Computed values

[revPBE+D3(BJ)] corundum-type In2S3: mean atomic volume = 21.9 Å3/atom; vs measured: volume = 21.83 Å³/atom (diffraction)